## Na2CaH2Cl2 [#123]
r2SCAN+rVV10 results
ΔHf: -1.29 eV per atom

## Cd5MgS5Se [#157]
rSCAN results
calculated band gap: 1.80 eV

## alpha-cristobalite silicon(IV) oxide [#92]
vdW-DF results
mean atomic volume: 13.4 Å³/atom
expt.: volume 14.35 Å³/atom (diffraction)

## CaIrO3 [Cmcm]
LDA results
remark: doubtful: it includes the strain energy of another functional's geometry
ΔHf: -2.18 eV per atom

## YAlPAs [#25]
PBEsol results
remark: without LO-TO splitting
maximum zone-center phonon frequency (no LO-TO splitting): 354 cm-1

## zinc-blende cadmium(II) selenide
PBEsol results
mean atomic volume: 28.2 Å³/atom
expt.: CdSe (P63mc): volume 28.05 Å³/atom (diffraction)

## WMo3O12 [Pm], +1.5% biaxial strain in the (001) plane
LDA results
calculated smallest direct gap: 2.400 eV

## W3SnSe3Te5 [#6]
PBE+D3(BJ) results
ΔHf: -0.10 eV per atom

## Ga2SeS, sheet
PBE results
mean nearest-neighbour distance: 2.438 Å
thickness d from the bottommost to the topmost atom: 4.748 Å
a: 3.734 Å
average Ga-site bond length (4 nearest neighbors): 2.447 Å

## W2Hf2S7Se [#6]
PBE+D3(BJ) results
ΔHf: -1.06 eV per atom

## BaLaFeTiO6 [#216]
PBEsol results
remark: doubtful
ΔHf: -2.83 eV per atom

## zinc-blende GaSb [F-43m]
PBE results
VRH shear modulus G: 29.26 GPa
VRH Young's modulus: 72.45 GPa
second-order elastic constant C11: 73.83 GPa
second-order elastic constant C12: 32.17 GPa
second-order elastic constant C44: 36.75 GPa
Poisson's ratio (Voigt–Reuss–Hill average): 0.238
expt.: shear modulus 35.4 GPa (zincblende, isotropic polycrystal average), Young's modulus 85 GPa (polycrystal, 298 K), C11 88.5 GPa (ZnS type, single crystal, adiabatic), C12 40.27 GPa, C44 43.22 GPa (single crystal, 300 K), Poisson's ratio 0.31 (zincblende)

## Cd3Cu3P4 [P-42m]
PBE results
density of electronic states g(E) within roughly 0.2 eV on either side of the Fermi level: 0.467 states/eV per atom

## CoCu2In [#123]
PBE results
mean atomic volume: 13.7 Å³/atom

## ZrTiPd2Si4 [Pm], +4.5% shear strain between [010] and [001]
PBEsol results
calculated band gap: 0.00 eV

## TlBiCr2O6 [#25]
PET-OMat-S (machine-learned potential) results
mean atomic volume: 13.6 Å³/atom